{"formula": "KAg2AsO4", "sg": "I222", "xc": "DFT-LDA", "remark": "doubtful: the gap is so narrow that the bands may be crossed or inverted", "computed bandgap energy [eV]": 0.03}
{"formula": "cubic K₃NaNb₄O₁₂", "sg": "Im-3m", "xc": "hybrid DFT (HSE06)", "computed bandgap energy [eV]": 2.85}
{"formula": "orthorhombic Mg₅Zn", "sg": "Amm2", "case": "ε_biax = +1% in the (100) plane", "xc": "HISS", "computed bandgap energy [eV]": 0.00}
{"formula": "hexagonal Mg₄Nb₂S₉", "sg": "P6₃/m", "xc": "hybrid DFT (HSE06)", "computed bandgap energy [eV]": 2.43}
{"formula": "Cu5SnSi", "sg": "P4/mmm", "case": "-3% uniaxial strain along [110], other dimensions held", "xc": "MS1", "computed bandgap energy [eV]": 0.00}
{"formula": "orthorhombic NiCuAl", "sg": "Imma", "case": "at 4.5 gigapascals", "xc": "r2SCAN+rVV10+SOC", "computed bandgap energy [eV]": 0.00}
{"formula": "Fe3GaN", "sg": "Cmcm", "xc": "LDA (VWN)", "computed bandgap energy [eV]": 0.00}
{"formula": "monoclinic CsBi₄Te₆", "sg": "C2/m", "case": "ε_biax = +1% in the (100) plane", "xc": "HSEsol", "computed bandgap energy [eV]": 0.79, "observed": "unstrained CsBi4Te6 (C2/m): band gap = 0.1 eV (approximate value)"}
{"formula": "monoclinic PbRuO₃", "sg": "P2₁/m", "case": "at 2 gigapascals", "xc": "mTASK", "computed bandgap energy [eV]": 0.69}
{"formula": "monoclinic In₅P₃As₂", "sg": "C2", "xc": "HSE06@PBE", "computed bandgap energy [eV]": 0.81, "observed": "In5P3As2 (alloy, F-43m): band gap = 0.93 eV (film, 4 K, photoluminescence)"}
{"formula": "monoclinic C₁₀H₁₀Cl₄N₂Pt", "sg": "C2/m", "case": "at 6 gigapascals", "xc": "r2SCAN+D3(BJ)", "computed bandgap energy [eV]": 1.16}
{"formula": "orthorhombic Cd₄MgHgSe₄Te₂", "sg": "Pmm2", "case": "at 3 gigapascals", "xc": "DD-r2SCANH", "computed bandgap energy [eV]": 1.58}
{"formula": "trigonal Mo₂W₂S₇Te", "sg": "P3m1", "case": "[11-20] axis strained uniaxially by +1.6%", "xc": "DFT (r2SCAN)", "computed bandgap energy [eV]": 0.41}
{"formula": "monoclinic Al₆AsP₅", "sg": "Cm", "case": "+2% strain along [001], no Poisson relaxation", "xc": "LAK", "computed bandgap energy [eV]": 2.25}
{"formula": "K2PdMg2Cl8", "sg": "C2/m", "xc": "hybrid DFT (HSE06)", "computed bandgap energy [eV]": 3.52}
{"formula": "orthorhombic FeMn", "sg": "Pmma", "xc": "DFT (PBEsol)", "computed bandgap energy [eV]": 0.00}
{"formula": "hexagonal Pt₂Al₃", "sg": "P6₃/mmc", "xc": "hybrid DFT (HSE06)", "computed bandgap energy [eV]": 0.00}
{"formula": "monoclinic Zr₄Co₃NiSi₄", "sg": "Pm", "xc": "vdW-DF-cx", "computed bandgap energy [eV]": 0.00}
{"formula": "Lu3ScSb4", "sg": "Pm-3m", "case": "-3% uniaxial strain along [111]", "xc": "DFT-LDA", "computed bandgap energy [eV]": 0.00}
{"formula": "orthorhombic YNi₂P₂", "sg": "Fddd", "xc": "DFT (PBEsol)", "computed bandgap energy [eV]": 0.00}
{"formula": "tetragonal Ni₄Cu₅", "sg": "I4/mmm", "xc": "r2SCAN+rVV10", "computed bandgap energy [eV]": 0.00}
{"formula": "orthorhombic YZrNO₂", "sg": "I2₁2₁2₁", "case": "at 12 gigapascals", "xc": "DD-PBE0", "computed bandgap energy [eV]": 3.57}
{"formula": "RbTlAg2Te2", "sg": "Pnnm", "case": "P2/m order with 75% unlike pairs", "xc": "DFT (r2SCAN)", "remark": "doubtful: a label or description may not fit the structure that was computed", "computed bandgap energy [eV]": 0.81}
{"formula": "trigonal Al₂TeO₆", "sg": "P-31m", "case": "ε_biax = +1.5% in the (11-20) plane", "xc": "hybrid DFT (HSE06)", "computed bandgap energy [eV]": 3.52}
{"formula": "cubic Zr₄Au₄AlGa₃", "sg": "P-43m", "xc": "r2SCANh", "computed bandgap energy [eV]": 1.19}
{"formula": "tetragonal CO₂", "sg": "P4₂/mnm", "case": "at 6 gigapascals", "xc": "GW (G₀W₀@PBE)", "remark": "doubtful: the step to a band edge, which was taken from another method's bands, may not hold here", "computed bandgap energy [eV]": 10.02}
{"formula": "Ti5CrN6", "sg": "C2/m", "xc": "DFT (PBEsol)", "remark": "not the ground state", "computed bandgap energy [eV]": 0.00}
{"formula": "rhombohedral SrCa₂Ga₄O₉", "sg": "R32", "xc": "DFT (r2SCAN)", "computed bandgap energy [eV]": 3.15}
{"formula": "monoclinic Cs₂KHS₂O₈", "sg": "C2/m", "case": "in the Cs₂KHSe₂O₈ lattice", "xc": "hybrid DFT (HSE06)", "computed bandgap energy [eV]": 6.74}
{"formula": "HfTiPd6", "sg": "P4/mmm", "xc": "PBEsol+DMFT", "computed bandgap energy [eV]": 0.00}
{"formula": "orthorhombic ScTaO₄", "sg": "Cmmm", "case": "+2% strain along [010], no Poisson relaxation", "xc": "DFT (PBEsol)", "computed bandgap energy [eV]": 2.56}
{"formula": "hexagonal MgHCl", "sg": "P6₃/mmc", "case": "biaxially strained by +2.25% in the (11-20) plane, cell otherwise fixed", "xc": "GLLB-SC", "computed bandgap energy [eV]": 6.57}